Simulation summary

Crystal  Space group  measured  Theory  Result
orthorhombic iridium(IV) selenide  Pnma  a = 20.94, b = 3.74, c = 5.93 Å (diffraction, on the paper's own axes)  vdW-DF3-opt2  lattice constant a 21.101 Å; unit-cell parameter b 3.779 Å; cell parameter along the c axis 5.980 Å
tetragonal LuAg₂ intermetallic  I4/mmm  a = 3.628, c = 9.113 Å (MoSi2 type)  r²SCAN  lattice constant a 3.636 Å; cell parameter along the c axis 9.132 Å
tetragonal TiAu₂ intermetallic  I4/mmm  a = 3.419, c = 8.514 Å (C11b)  r2SCAN+rVV10  lattice constant a 3.418 Å; cell parameter along the c axis 8.551 Å
tetragonal thorium oxide sulfide  P4/nmm  a = 3.973, c = 6.733 Å (PbFCl type, single crystal)  r2SCAN+D4  lattice constant a 3.968 Å; cell parameter along the c axis 6.749 Å
rock-salt gadolinium monoarsenide  -  a = 5.854 Å  r²SCAN  lattice constant a 5.898 Å
Fe2MnSi  Fm-3m  a = 5.685 Å (polycrystal, 295 K, X-ray diffraction)  GGA-PBE  lattice constant a 5.590 Å
monoclinic gallium tin sulfide (Ga₄SnS₇)  Pc  a = 7.269, b = 6.361, c = 12.408 Å (293 K, X-ray diffraction, on the paper's own axes)  r2SCAN0  lattice constant a 7.293 Å; unit-cell parameter b 6.400 Å; cell parameter along the c axis 12.472 Å; angle between the a and c axes 106.34 degrees
pseudowollastonite-type strontium metasilicate  -  a = 12.305, b = 7.129, c = 10.861 Å (single crystal, single-crystal diffraction, on the paper's own axes)  RPBE  lattice constant a 12.660 Å; unit-cell parameter b 7.336 Å; cell parameter along the c axis 11.096 Å; angle between the a and c axes 111.75 degrees
C14 HfAl₂  P6₃/mmc  a = 5.244 Å (MgZn2 type (C14))  revPBE  lattice constant a 5.283 Å; cell parameter along the c axis 8.747 Å
orthorhombic gadolinium scandium sulfide (GdScS₃)  Pnma  a = 7.036, b = 9.457, c = 6.383 Å (diffraction, on the paper's own axes)  rev-vdW-DF2  lattice constant a 7.054 Å; unit-cell parameter b 9.455 Å; cell parameter along the c axis 6.362 Å
rhombohedral dipotassium magnesium dicarbonate  R3̄m  a = 5.155, c = 17.31 Å (298 K, synchrotron powder XRD)  LAK  lattice constant a 5.143 Å; cell parameter along the c axis 17.130 Å
thenardite (anhydrous sodium sulfate)  Fddd  a = 5.86 Å (oF56, on the paper's own axes)  GGA-PBEsol  lattice constant a 5.879 Å; unit-cell parameter b 9.804 Å; cell parameter along the c axis 12.322 Å
MnSO4  Cmcm  a = 5.267, b = 8.046, c = 6.848 Å (diffraction, on the paper's own axes)  revTPSS  lattice constant a 5.298 Å; unit-cell parameter b 8.121 Å; cell parameter along the c axis 6.840 Å
SiI4  Pa-3  a = 12.01 Å (cubic)  r2SCAN+D3  lattice constant a 11.952 Å
orthorhombic GdPt intermetallic  Pnma  a = 7.164, b = 4.458, c = 5.574 Å (diffraction, on the paper's own axes)  GGA-PBEsol  lattice constant a 7.012 Å; unit-cell parameter b 4.492 Å; cell parameter along the c axis 5.549 Å
trigonal palladium thiophosphate  P3̄m1  a = 6.836, c = 7.239 Å (trigonal, single crystal)  HSEsol  lattice constant a 6.988 Å; cell parameter along the c axis 7.249 Å